compound & symmetry & case & measured & functional & remark & result \\
\hline
orthorhombic CaPtO$_{3}$ & Cmcm, No. 63 & - & - & r2SCAN & - & vertical energy gap from the conduction band edge to the next band up 0.05 eV; minimum splitting between the top two valence bands near the VBM 0.16 eV; lowest hole effective mass in any crystal direction 1.03 mₑ; maximum eigenvalue of the hole effective-mass tensor 24.46 mₑ; energy separation between the VBM and the opposite-spin valence band edge 0.00 eV; energy separation between the highest and second-highest valence bands at the VBM k-point 0.32 eV \\
orthorhombic lead aluminate (PbAl$_{2}$O$_{4}$) & Ama2, No. 40 & - & - & DD-r2SCANH with spin-orbit coupling & - & computed band gap 6.3 eV \\
tetragonal Al$_{2}$TeSe$_{2}$ & I4$_{1}$md, No. 109 & - & - & derived from AMSET without the carriers' screening of phonons (r2SCAN's bands fitted to HSE06's, with spin-orbit coupling), and from the phonons' Boltzmann equation (r2SCAN+rVV10) & - & maximum p-type thermoelectric figure of merit at 900 K (κ$_{L}$ scaled from 300 K) 0.194 \\
orthorhombic BiSc$_{4}$Te$_{3}$ & Cmmm, No. 65 & - & - & r2SCAN+rVV10 & - & shear modulus G 36 GPa; Young's modulus (Y) 91 GPa \\
orthorhombic Pb$_{3}$O$_{2}$Se & Cmcm, No. 63 & - & - & r2SCAN & - & formation energy -1.0 eV per atom \\
tetragonal TiSn$_{2}$O$_{6}$ & P4$_{2}$/mnm, No. 136 & - & - & r2SCAN & - & lattice thermal conductivity along the most conductive direction at 300 K (BTE, r2SCAN) 21.08 W m⁻¹ K⁻¹ \\
orthorhombic germanium(II) telluride (GeTe) & Cmcm, No. 63 & - & - & Boltzmann equation in r2SCAN+D4 & - & coherence fraction κ$_{C}$/(κ$_{P}$ + κ$_{C}$) at 300 K from r2SCAN BTE calculations 0.98 %; average relative linewidth ⟨Γ/ω⟩ at 300 K from the r2SCAN phonon Boltzmann equation 1.60 % \\
orthorhombic Cs$_{3}$AuGe$_{4}$ & Pmmn, No. 59 & temperature: 300 & - & Boltzmann equation in the hybrid HSE06 & - & HSE06-BTE ⟨κ$_{l}$⟩ at 300 K 0.36 W m⁻¹ K⁻¹; LTC in the most thermally resistive direction at 300 K from the phonon Boltzmann equation at the HSE06 level 0.24 W m⁻¹ K⁻¹; κ$_{L}$ anisotropy (max/min) at 300 K from the HSE06 phonon BTE 2.26; mean relative phonon linewidth at 300 K (BTE, HSE06) 6.84 %; relative weight of the Wigner coherence term in κ$_{lat}$ at 300 K (BTE with the HSE06 hybrid functional) 21.33 % \\
(21-30) hexagonal LuCu$_{4}$In surface & P6$_{3}$mc, No. 186 & - & - & r2SCAN & - & surface energy 1.6 J m-2 \\
SrNb8O14 & Pbam & temperature: 300 & - & HSE06 & - & κ$_{L}$ along the highest-κ$_{L}$ direction (BTE, HSE06, 300 K) 5.14 W m⁻¹ K⁻¹; direction-averaged LTC in the isotopically pure limit at 300 K (phonon BTE at the HSE06 level) 3.78 W m⁻¹ K⁻¹; 4ph share of the total scattering rate of heat-carrying phonons at 300 K (HSE06 phonon BTE) 10.3 %; phonon mean free path at 50% cumulative lattice thermal conductivity at 300 K (BTE, HSE06) 20.0 nm; a-axis lattice thermal conductivity at 300 K (BTE, HSE06) 2.81 W m⁻¹ K⁻¹; κ$_{L}$ along b at 300 K (BTE, HSE06) 3.29 W m⁻¹ K⁻¹ \\
orthorhombic SrLa$_{4}$Al$_{4}$TiO$_{15}$ & Pmma, No. 51 & - & - & r2SCAN & - & bulk modulus B$_{0}$ 207 GPa \\
cubic PdCd$_{2}$In & F-43m, No. 216 & - & - & G0W0@r2SCAN & - & inelastic lifetime τ of 2 eV electrons in the G0W0 approximation 17.1 fs; G0W0 electron inelastic scattering length at 2 eV 20.5 nm; G0W0 electron inelastic scattering length at 5 eV 4.34 nm; τ$_{h}$ at 2 eV (G₀W₀) 15.0 fs; G0W0 hole inelastic mean free path at 2 eV 8.4 nm \\
orthorhombic HfTiSb & Pnma, No. 62 & - & - & r2SCAN & - & flat-surface absorptance averaged over the solar spectrum 47 %; T$_{vis}$ (daylight, 10 nm thick film) 28 %; plasmonic quality factor −ε$_{1}$/ε$_{2}$ at 633 nm 0.00; reflectance at 633 nm 50 %; a* minus b* in the CIE L*a*b* colour space 0.2 \\
orthorhombic ThNiHg & Cmcm, No. 63 & - & - & r2SCAN, with independent particles & - & k$_{film}$(248 nm) 2.55; index of refraction of the film at 248 nm 1.48 \\
hexagonal SrAg$_{5}$ & P6/mmm, No. 191 & - & - & phonons alone in r2SCAN, at 300 K & - & electronic mean free path ℓ at T = 300 K from r²SCAN, with any spin–orbit coupling correction included 16.3 nm; phonon-limited electrical resistivity at 300 K 7.53 μΩ·cm \\
ZnGaAlO4 & Imma & - & - & r2SCAN & - & total magnetic moment per atom 0.0 μB/atom \\
monoclinic Ag$_{2}$HgGeSeS$_{3}$ & Cm, No. 8 & carriers: electrons & - & HSE06 with spin-orbit coupling where it matters, at 300 K & - & conduction-band DOS effective mass from HSE06 0.16 mₑ \\
DyAl2 & Fd-3m & - & saturation moment per atom = 3.21 μB (C15) & r2SCAN & 4f moments left out & total magnetic moment per atom 0.0 μB/atom \\
monoclinic calcium tellurite (CaTeO$_{3}$) & P2$_{1}$, No. 4 & - & - & DD-RSH-CAM with spin-orbit coupling & - & computed band gap 6.0 eV \\
jeppeite (potassium hexatitanate) & C2/m, No. 12 & (110) surface plane & - & r2SCAN & - & surface energy 0.8 J m-2 \\
hexagonal ScGaO$_{3}$ & P6$_{3}$cm, No. 185 & - & - & Boltzmann equation in the hybrid HSE06 & - & relative weight of the Wigner coherence term in κ$_{lat}$ at 300 K (BTE with the HSE06 hybrid functional) 7.15 %; κ$_{L}$ anisotropy (max/min) at 300 K from the HSE06 phonon BTE 1.03; LTC in the most thermally resistive direction at 300 K from the phonon Boltzmann equation at the HSE06 level 11.75 W m⁻¹ K⁻¹; mean relative phonon linewidth at 300 K (BTE, HSE06) 1.91 %; directionally averaged HSE06 κ$_{L}$ at 300 K 11.86 W m⁻¹ K⁻¹ \\
kappa-aluminum(III) oxide & - & - & volume = 8.97 Å³/atom (diffraction) & HSE06 & - & volume per atom 9 Å³/atom \\
Sc3SiSe2 & C2/c & - & - & r2SCAN & - & volume per atom 20 Å³/atom \\
orthorhombic Rb$_{2}$LiNbS$_{4}$ & Fddd, No. 70 & - & Rb2LiNbS4 (P-1): volume = 27.91 Å³/atom (diffraction) & r2SCAN+rVV10 & - & volume per atom 29 Å³/atom \\
orthorhombic AgHg$_{2}$GaS$_{4}$ & Pmn2$_{1}$, No. 31 & - & - & r2SCAN+rVV10 & - & calculated density 6.28 g/cm³; energy above the lowest-energy combination of other phases 23 meV atom⁻¹; atomization energy per atom 2.91 eV per atom \\
orthorhombic ordered Mg$_{0.5}$Cd$_{0.25}$Zn$_{0.25}$S & Pmn2$_{1}$, No. 31 & temperature: 300 & - & r2SCAN+rVV10 & - & lattice thermal conductivity along the most conductive direction at 300 K (BTE, r2SCAN) 9.31 W m⁻¹ K⁻¹; κ$_{L}$ (avg., isotopically pure, 300 K, r2SCAN-BTE) 7.94 W m⁻¹ K⁻¹; 4-phonon to total scattering rate ratio for heat-carrying modes (phonon BTE, r2SCAN, 300 K) 10.4 %; Λ$_{50}$ at 300 K (phonon BTE, r2SCAN) 152.7 nm; r2SCAN-BTE κ$_{l}$ ∥ a at 300 K 9.31 W m⁻¹ K⁻¹; κ$_{L}$ along b at 300 K (r2SCAN, phonon BTE) 6.10 W m⁻¹ K⁻¹ \\
Nb2CuSi2 & P4/mbm & - & - & r2SCAN & - & lowest optical phonon frequency ω$_{opt}$(Γ) -4 cm⁻¹; highest zone-centre vibrational wavenumber excluding the longitudinal-optical (LO) shift 506 cm⁻¹ \\
ZrGe4O10 & P-1 & (112) surface & - & r2SCAN & perhaps lowered by a distortion & surface energy 1.0 J m-2 \\
orthorhombic Mo$_{2}$CrIr$_{5}$ & Amm2, No. 38 & - & - & r2SCAN & - & TDDFT absorption depth at 30.4 nm 9.7 nm; TDDFT absorption depth at 58.4 nm 3.9 nm; TDDFT reflectance at 30.4 nm 2.15 %; TDDFT reflectance at 58.4 nm 33.7 % \\
orthorhombic Cs$_{2}$SmF$_{5}$ & Pnma, No. 62 & - & - & r2SCAN+rVV10 & 4f moments left out & total magnetic moment per atom 0.0 μB/atom \\
Ca5Sn2 & Cccm & - & - & r2SCAN & - & bulk modulus B$_{0}$ 31 GPa \\
tetragonal ordered Mg$_{0.25}$Cd$_{0.25}$Zn$_{0.5}$Te & I-42m, No. 121 & - & - & HSEsol & - & total magnetic moment per atom 0.0 μB/atom \\